Calculated properties

CsLi2ICl2 (I-42m)
functional: PBEsol
ΔEf: -1.76 eV atom⁻¹

RuTa7 (I4/mmm)
functional: vdW-DF-cx
ΔEf: -0.13 eV atom⁻¹

PdFeAs (P4/nmm), in the FePdP lattice
functional: PBEsol
net spin moment: 0.30 μB/atom

Ga6Sr4O12S (I-43m)
functional: SevenNet-l3i5 (machine-learned potential)
bulk modulus B0: 77 GPa

Hg5CdS2Se4 (P1)
functional: PBEsol
cell volume per atom: 27.7 A^3/atom

Al2PtEu (Cmcm)
functional: PBEsol
bulk modulus B0: 69 GPa

Au8Zn2Tl (C2/m)
functional: PBEsol
ΔEf: -0.08 eV atom⁻¹

Sb2GaP2As (Imm2)
functional: PET-OMat-S (machine-learned potential)
ΔEf: 0.20 eV atom⁻¹

VSi (P2_13)
functional: PBEsol
cell volume per atom: 12.9 A^3/atom

Na3OsS4 (I4/mmm)
functional: r2SCAN
cell volume per atom: 20.7 A^3/atom

C4Cl3CoO4Ge (R3)
functional: rVV10
bulk modulus B0: 11 GPa

CoNbW6Ta2 (Amm2)
functional: r²SCAN+rVV10
ΔEf: 0.01 eV atom⁻¹

CuAu-type InCuS2, (001) plane strained biaxially by -0.8%
functional: rMS-RPBEl
cell volume per atom: 21.6 A^3/atom
measured: unstrained InCuS2 (I-42d): volume = 21.20 Å³/atom (diffraction)

CuYSTe (P2_1/c), [010]–[100] shear strain: +0.75%
functional: HSE06
average nearest-neighbour interatomic distance: 2.491 Å
shortest bond length from Cu to its first coordination sphere: 2.296 Å
longest Cu bond length in the first coordination shell: 2.678 Å

W3VS7Te (P3m1), spins ferromagnetic
functional: TM
DOS near EF (about ±0.4 eV): 0.173 states/eV per atom
degree of spin polarisation around EF: -31.28 %
highest spin moment of any atom: 0.737 μB

U2N2Te (I4/mmm)
functional: BEEF-vdW
DOS near EF (about ±0.2 eV): 1.196 states/eV per atom
degree of spin polarisation around EF: 99.91 %
highest spin moment of any atom: 1.953 μB

Nb2MgC (R3m)
functional: r2SCAN
DOS near EF (about ±0.2 eV): 0.468 states/eV per atom
average Fermi velocity: 2.723 10⁵ m/s
G_VRH: 72.55 GPa
E_Hill: 183.6 GPa
C11: 252.4 GPa
C12: 117.2 GPa

Li5MnPt6 (Immm)
functional: HSE06
remark: not the ground state
ΔEf: -0.62 eV atom⁻¹

AuPF6 (Fm-3m)
functional: LDA
conduction-band effective mass: 0.55 m_e

VRb2SeCl5 (I4mm)
functional: PET-MAD-S 1.6 (machine-learned potential)
C44: 11.18 GPa
νH: 0.262
longitudinal acoustic velocity (polycrystalline average): 3.070 km s⁻¹
polycrystalline transverse sound velocity: 1.743 km s⁻¹
elastic-constant Debye temperature TD: 191.6 K

GaAg8 (I4/mmm)
functional: r²SCAN+rVV10
cell volume per atom: 16.8 A^3/atom

KAg3ZnC6N6 (P312)
functional: HLE16
conduction-band effective mass: 1.37 m_e

Bi2AuK2Cs3 (R-3m)
functional: PET-OMat-S (machine-learned potential)
cell volume per atom: 45.1 A^3/atom

SnGa2Si3O11 (P1)
functional: r²SCAN+D3(BJ)
calculated band gap: 3.06 eV